{"compound": "beta-O", "space_group": "R-3m", "system": "at 1 GPa", "method": "optB88-vdW", "volume [Å³ per atom]": 13.3}
{"compound": "TiZrCN", "space_group": "R3m", "method": "PET-OMAD-S (machine-learned potential)", "volume [Å³ per atom]": 10.9}
{"compound": "Ru2Co5Ni3", "space_group": "P3m1", "method": "DFT-r2SCAN", "volume [Å³ per atom]": 11.5}
{"compound": "NaErTe2", "space_group": "R-3m", "method": "DFT-HSE06", "volume [Å³ per atom]": 31.8}
{"compound": "Pd2AuIn4", "space_group": "C2/m", "method": "vdW-DF3-opt2", "volume [Å³ per atom]": 21.7}
{"compound": "Y2GaAl4Si", "space_group": "Amm2", "system": "+0.75% (001) biaxial strain", "method": "DFT-PBEsol", "volume [Å³ per atom]": 18.6}
{"compound": "Sn2GePb", "space_group": "I-42d", "method": "DFT-PBEsol", "volume [Å³ per atom]": 32.7}
{"compound": "Sn5S7", "space_group": "P-3m1", "method": "r²SCAN+rVV10", "volume [Å³ per atom]": 23.2}
{"compound": "C10H4Br4N2", "space_group": "Cc", "system": "under an applied pressure of 4 GPa", "method": "r²SCAN+D3(BJ)", "volume [Å³ per atom]": 12.6, "experiment": "C10H4Br4N2 (Cc) at ambient pressure: volume 15.21 Å³/atom (110 K, diffraction)"}
{"compound": "KPbGeO3F", "space_group": "P-6m2", "method": "DFT-PBEsol", "volume [Å³ per atom]": 19.1}
{"compound": "BaPb6", "space_group": "Cmcm", "method": "PET-OMAD-S (machine-learned potential)", "volume [Å³ per atom]": 35.9}
{"compound": "FeCo2Ni9", "space_group": "P4/mmm", "system": "under an applied pressure of 2 GPa", "method": "DFT-PBEsol", "volume [Å³ per atom]": 10.4}
{"compound": "Mn2Fe5Zn", "space_group": "I4/mmm", "method": "DFT-PBEsol", "remark": "doubtful", "volume [Å³ per atom]": 10.8}
{"compound": "C3Si7", "space_group": "Cm", "system": "+0.8% biaxial strain in the (001) plane", "method": "MEAM (force field)", "volume [Å³ per atom]": 14.3}
{"compound": "NbCo6Ag5", "space_group": "Cmmm", "method": "DFT-PBEsol", "volume [Å³ per atom]": 13.5}
{"compound": "Nb3Mo3Ni2", "space_group": "P4mm", "method": "DFT (LDA)", "volume [Å³ per atom]": 14.7}
{"compound": "ZnMoF6", "space_group": "R-3", "method": "DFT-r2SCAN", "volume [Å³ per atom]": 13.0}
{"compound": "Mo2Ru3", "space_group": "P3m1", "system": "under an applied pressure of 4 GPa", "method": "MACE-MPA-0 (machine-learned potential)", "volume [Å³ per atom]": 14.5}
{"compound": "Ir4Au5Ni", "space_group": "P4/mmm", "method": "SevenNet-0 (machine-learned potential)", "volume [Å³ per atom]": 15.7}
{"compound": "Nb2Ni", "space_group": "P4/nmm", "method": "optPBE-vdW", "volume [Å³ per atom]": 15.8}
{"compound": "SnGeAs2", "space_group": "I-42d", "method": "DFT-PBEsol", "volume [Å³ per atom]": 23.8}
{"compound": "Co5Ga3", "space_group": "Cmmm", "method": "DFT-PBEsol", "volume [Å³ per atom]": 11.2}
{"compound": "Mg2ScNi9", "space_group": "R-3m", "system": "+1% biaxial strain in the (0001) plane", "method": "DFT-PBEsol", "volume [Å³ per atom]": 12.6}
{"compound": "RbLi3S2", "space_group": "C2/m", "method": "DFT (LDA)", "volume [Å³ per atom]": 19.1}